DFT results

r²SCAN+U run on TiVO4 (#109) finished: average volume per atom = 10 Å³ per atom
DFT (PBEsol) run on Th3Co (#63) finished: average volume per atom = 25 Å³ per atom
r2SCAN meta-GGA run on KScOCl2 (P4/mmm) finished: average volume per atom = 22 Å³ per atom
r²SCAN+rVV10 run on ordered CuBr0.5Cl0.5 (#115) finished: average volume per atom = 20 Å³ per atom
r²SCAN+U+rVV10 run on SrLaV2O6 (#82) finished: average volume per atom = 12 Å³ per atom
DFT (PBE) run on FeCN2 (P63/mmc) finished: average volume per atom = 10 Å³ per atom [measured: volume 10.87 Å³/atom (293 K, diffraction)]
r²SCAN+rVV10 run on CuFeO(AsO4) (C2/c) finished: average volume per atom = 11 Å³ per atom
r²SCAN+U run on Na3NiFe5F18 (P321) finished: average volume per atom = 12 Å³ per atom
r²SCAN+U run on K3Mn2Cl7 (#139) finished: average volume per atom = 27 Å³ per atom
DFT (PBE) run on CsCaInSe3 (#63) finished: average volume per atom = 35 Å³ per atom
DFT (PBE) run on LiCuSe (#186) finished: average volume per atom = 16 Å³ per atom
r²SCAN+rVV10 run on Gd6OsBi2 (#189) finished: average volume per atom = 28 Å³ per atom
r2SCAN meta-GGA run on sodium thioantimonate (#121) finished: average volume per atom = 29 Å³ per atom [measured: Na3SbS4 (P-421c): volume 23.39 Å³/atom (diffraction)]
r2SCAN meta-GGA run on PbZrO4 (#113) finished: average volume per atom = 12 Å³ per atom
r2SCAN meta-GGA run on potassium disilicate (#199) finished: average volume per atom = 16 Å³ per atom [measured: K2Si2O5 (Cc): volume 15.15 Å³/atom (150 K, diffraction)]
r²SCANh run on Na2PdH2 (#139) finished: average volume per atom = 14 Å³ per atom